{"compound": "MoFeB2", "space_group": "Pnma", "method": "r2SCAN", "formation energy from the elements [eV/atom]": -0.32}
{"compound": "LiZnF3", "space_group": "Pnma", "method": "r2SCAN", "atomic volume [Å3/atom]": 10.2}
{"compound": "Ca3U2Cl12", "space_group": "P-3, no. 147", "method": "r2SCAN+rVV10", "remark": "the magnetic order is undecided", "net spin moment [Bohr magnetons per atom]": 0.35}
{"compound": "AgBiSnSe3", "space_group": "P3m1, no. 156", "method": "HSEsol", "calculated electronic band gap [eV]": 0.28}
{"compound": "Hf2SbS5Br", "space_group": "P1, no. 1", "method": "PBE", "net spin moment [Bohr magnetons per atom]": 0.00}
{"compound": "YbHfO3", "space_group": "Pnma, no. 62", "method": "r2SCAN", "density [g cm⁻³]": 10.45, "E_hull (compound itself excluded from the hull) [meV/atom]": -32, "cohesive energy per atom [eV/atom]": 7.00}
{"compound": "Mn2Rh2N", "space_group": "I4/mmm", "method": "PBE", "maximum local magnetic moment [Bohr magnetons]": 2.47, "net magnetization [T]": 0.00, "absolute spin polarisation at the Fermi level [%]": 0.0, "E(lowest non-FM order) − E(FM) [meV per magnetic atom]": -139}
{"compound": "Sr2CdBr6", "space_group": "R-3m", "method": "HSE06+D3", "atomic volume [Å3/atom]": 32.5}
{"compound": "Sr2TaO3N", "space_group": "Cmcm, no. 63", "method": "HSE06 with spin-orbit coupling", "calculated electronic band gap [eV]": 2.01}
{"compound": "CaNiSi2O6", "space_group": "C2/c", "method": "PBE", "net spin moment [Bohr magnetons per atom]": 0.00}
{"compound": "LaTiAsO", "space_group": "P4/nmm, no. 129", "method": "r2SCAN", "atomic volume [Å3/atom]": 19.6}
{"compound": "Nb5Cu4Si4", "space_group": "I4/m", "method": "PBE", "formation energy from the elements [eV/atom]": -0.51}
{"compound": "CsK2Cu3P2", "space_group": "R-3m, no. 166", "method": "r2SCAN", "formation energy from the elements [eV/atom]": -0.42}
{"compound": "HgHfF6", "space_group": "R-3, no. 148", "method": "r2SCAN", "calculated electronic band gap [eV]": 4.22}
{"compound": "V2MoO8", "space_group": "P1, no. 1", "system": "nonmagnetic calculation", "method": "r2SCAN+rVV10", "atomic volume [Å3/atom]": 13.1, "experiment": "V2MoO8 (Cmm2): volume = 13.18 Å³/atom (diffraction)"}
{"compound": "Li5MgSnBi", "space_group": "R3m", "method": "HSE06", "net spin moment [Bohr magnetons per atom]": 0.00}
{"compound": "MnRhIr2O5F3", "space_group": "Pmn21", "method": "r2SCAN+U", "density [g cm⁻³]": 8.30, "E_hull (compound itself excluded from the hull) [meV/atom]": 24, "N(EF) [per eV per atom]": 0.27}
{"compound": "MnO", "space_group": "P63/mmc, no. 194", "system": "transition: Néel", "method": "r2SCAN+U fit to orders", "paramagnetic Curie temperature θp by total-energy mapping of magnetic orders [K]": -572, "magnon band width W_mag (fit to spin configurations) [meV]": 38, "experiment": "MnO (fcc, Fm-3m): Curie-Weiss temperature = -610 K"}
{"compound": "LaPdAuInSn", "space_group": "P4/nmm, no. 129", "method": "PBE", "atomic volume [Å3/atom]": 24.0}
{"compound": "Ti3ZnAl6", "space_group": "Cmmm", "method": "r2SCAN", "atomic volume [Å3/atom]": 15.4}
{"compound": "K2PdBr5", "space_group": "P4/mmm, no. 123", "method": "r2SCAN+rVV10", "density [g cm⁻³]": 3.71, "E_hull (compound itself excluded from the hull) [meV/atom]": 25, "cohesive energy per atom [eV/atom]": 2.89, "N(EF) [per eV per atom]": 0.14}
{"compound": "NaSrHfNbO6", "space_group": "F-43m", "method": "r2SCAN", "net spin moment [Bohr magnetons per atom]": 0.00}
{"compound": "NiUO4", "space_group": "I-4m2, no. 119", "method": "r2SCAN+U", "atomic volume [Å3/atom]": 13.9}
{"compound": "Ba(OH)2", "space_group": "Imm2", "method": "r2SCAN+rVV10", "density [g cm⁻³]": 4.22, "E_hull (compound itself excluded from the hull) [meV/atom]": 136, "cohesive energy per atom [eV/atom]": 4.37, "experiment": "Ba(OH)2 (phase not stated): density = 4.5 g/cm³ (powder, relative density)"}
{"compound": "Na3AgFe2O6", "space_group": "C2/m, no. 12", "method": "r2SCAN+U", "formation energy from the elements [eV/atom]": -1.44}
{"compound": "CsLaSe2", "space_group": "R-3m, no. 166", "method": "r2SCAN", "density [g cm⁻³]": 4.89, "E_hull (compound itself excluded from the hull) [meV/atom]": -117, "cohesive energy per atom [eV/atom]": 4.51}
{"compound": "ScMnSb", "space_group": "P-62m, no. 189", "method": "r2SCAN", "ħω_p (minimum over directions) [eV]": 1.33, "maximum plasma frequency over all directions [eV]": 2.19, "rms Fermi velocity [10⁵ m/s]": 2.27, "resistivity–MFP product [10⁻¹⁶ Ω m²]": 46.5, "product of bulk resistivity and mean free path along the most favourable axis [10⁻¹⁶ Ω m²]": 26.7, "worst-axis ρλ product [10⁻¹⁶ Ω m²]": 73.7}
{"compound": "LiMn2NI2", "space_group": "I4mm, no. 107", "method": "r2SCAN", "maximum local magnetic moment [Bohr magnetons]": 3.72, "net magnetization [T]": 0.00, "E(lowest non-FM order) − E(FM) [meV per magnetic atom]": -294.9}
{"compound": "EuSeO3", "space_group": "P21/m, no. 11", "method": "r2SCAN", "atomic volume [Å3/atom]": 14.9}
{"compound": "Cs4BS2I3", "space_group": "P-62m, no. 189", "method": "r2SCAN", "density [g cm⁻³]": 3.42, "E_hull (compound itself excluded from the hull) [meV/atom]": 20, "cohesive energy per atom [eV/atom]": 3.32}
{"compound": "Li3SbSe4", "space_group": "P-43m", "method": "HSE06", "formation energy from the elements [eV/atom]": -0.85}
{"compound": "SrGa2Se4", "space_group": "Cccm", "method": "PBE", "atomic volume [Å3/atom]": 27.9}